Relaxed structures from a DFT study of 2H-MoTe2 (P63/mmc) with Ti on 4.17% of the Mo sites (5.4×10²⁰ cm⁻³); bulk layered crystal, periodic array of neutral dopants, at the undoped r2SCAN+rVV10 lattice

They can include metastable forms, forms that only their symmetry keeps from distorting, and reference structures, such as a clean host or a free molecule. Many lattices were held, and may come from another functional.

A doped cell (23 Mo, 48 Te and 1 Ti atoms, net moment 1.9 μB), relaxed in r2SCAN+rVV10 on the undoped crystal's lattice:
72
Lattice="0 12.2706 0 -10.6266 6.1353 0 0 0 14.1809" pbc="T T T"
Te -7.056 4.074 1.732
Te -5.286 7.142 1.732
Te -1.771 7.19 1.732
Te -3.57 10.21 1.732
Te -8.856 13.325 1.732
Te -5.341 13.277 1.732
Te -3.528 4.082 1.76
Te 0 4.131 1.76
Te -8.82 7.137 1.76
Te -7.099 10.217 1.76
Te 0 10.242 1.76
Te -1.806 13.273 1.76
Ti 0 2.045 3.545
Mo -5.305 5.108 3.545
Mo -1.787 5.184 3.545
Mo -7.015 8.158 3.545
Mo -3.542 8.18 3.545
Mo 0 8.189 3.545
Mo -5.321 11.243 3.545
Mo -1.825 11.199 3.545
Mo -8.84 11.319 3.545
Mo -7.084 14.316 3.545
Mo -3.612 14.294 3.545
Mo -8.802 17.334 3.545
Te -3.528 4.082 5.331
Te 0 4.131 5.331
Te -8.82 7.137 5.331
Te -7.099 10.217 5.331
Te 0 10.242 5.331
Te -1.806 13.273 5.331
Te -7.056 4.074 5.359
Te -5.286 7.142 5.359
Te -1.771 7.19 5.359
Te -3.57 10.21 5.359
Te -8.856 13.325 5.359
Te -5.341 13.277 5.359
Te -3.542 2.044 8.838
Te 0 2.045 8.838
Te -8.855 5.113 8.838
Te -5.312 5.112 8.84
Te -1.77 5.113 8.838
Te -7.085 8.18 8.838
Te -3.542 8.18 8.841
Te 0 8.182 8.84
Te -8.856 11.248 8.838
Te -5.315 11.247 8.84
Te -1.772 11.249 8.838
Te -7.084 14.316 8.841
Mo -1.772 1.022 10.636
Mo -7.085 4.091 10.636
Mo -3.541 4.09 10.636
Mo 0 4.091 10.636
Mo -8.855 7.157 10.636
Mo -5.314 7.158 10.636
Mo -1.771 7.157 10.636
Mo -7.085 10.225 10.636
Mo -3.542 10.226 10.636
Mo 0 10.227 10.636
Mo -8.856 13.293 10.636
Mo -5.313 13.293 10.636
Te -3.542 2.044 12.433
Te 0 2.045 12.434
Te -8.855 5.113 12.433
Te -5.312 5.112 12.432
Te -1.77 5.113 12.433
Te -7.085 8.18 12.433
Te -3.542 8.18 12.431
Te 0 8.182 12.432
Te -8.856 11.248 12.433
Te -5.315 11.247 12.432
Te -1.772 11.249 12.433
Te -7.084 14.316 12.431

A doped cell (23 Mo, 48 Te and 1 Ti atoms, net moment 2 μB), relaxed in r2SCAN+rVV10 on the undoped crystal's lattice:
72
Lattice="0 12.2706 0 -10.6266 6.1353 0 0 0 14.1809" pbc="T T T"
Te -5.278 7.135 1.715
Te -1.768 7.195 1.719
Te -3.549 10.213 1.749
Te -8.85 13.331 1.719
Te -5.342 13.27 1.715
Te -7.07 16.35 1.75
Te -10.622 16.357 1.739
Te -3.524 4.073 1.776
Te -8.819 7.135 1.751
Te -7.094 10.209 1.776
Te -10.622 10.263 1.773
Te -1.802 13.269 1.751
Mo -5.306 5.122 3.545
Mo -1.778 5.217 3.545
Ti -10.624 8.141 3.545
Mo -6.999 8.122 3.545
Mo -3.547 8.164 3.545
Mo -1.767 11.198 3.545
Mo -5.312 11.257 3.545
Mo -8.839 11.353 3.545
Mo -10.622 14.315 3.545
Mo -7.072 14.3 3.545
Mo -3.621 14.257 3.545
Mo -8.853 17.336 3.545
Te -3.524 4.073 5.314
Te -8.819 7.135 5.339
Te -7.094 10.209 5.314
Te -3.549 10.213 5.341
Te -10.622 10.263 5.318
Te -1.802 13.269 5.339
Te -7.07 16.35 5.341
Te -5.278 7.135 5.375
Te -1.768 7.195 5.371
Te -8.85 13.331 5.372
Te -5.342 13.27 5.375
Te -10.622 16.357 5.352
Te -3.546 2.047 8.838
Te -0.003 2.048 8.837
Te -8.859 5.116 8.839
Te -5.315 5.113 8.839
Te -1.774 5.115 8.838
Te -7.088 8.182 8.839
Te -3.546 8.183 8.841
Te -0.003 8.183 8.841
Te -8.859 11.25 8.838
Te -5.318 11.248 8.839
Te -1.774 11.252 8.839
Te -7.087 14.319 8.841
Mo -1.774 1.025 10.636
Mo -7.088 4.094 10.636
Mo -3.545 4.092 10.636
Mo -0.004 4.094 10.636
Mo -8.859 7.161 10.636
Mo -5.317 7.159 10.636
Mo -1.775 7.158 10.636
Mo -7.088 10.227 10.636
Mo -3.545 10.229 10.636
Mo -0.003 10.229 10.636
Mo -8.859 13.294 10.636
Mo -5.316 13.294 10.636
Te -3.546 2.047 12.433
Te -0.003 2.048 12.434
Te -8.859 5.116 12.433
Te -5.315 5.113 12.432
Te -1.774 5.115 12.434
Te -7.088 8.182 12.433
Te -3.546 8.183 12.43
Te -0.003 8.183 12.43
Te -8.859 11.25 12.434
Te -5.318 11.248 12.432
Te -1.774 11.252 12.433
Te -7.087 14.319 12.43
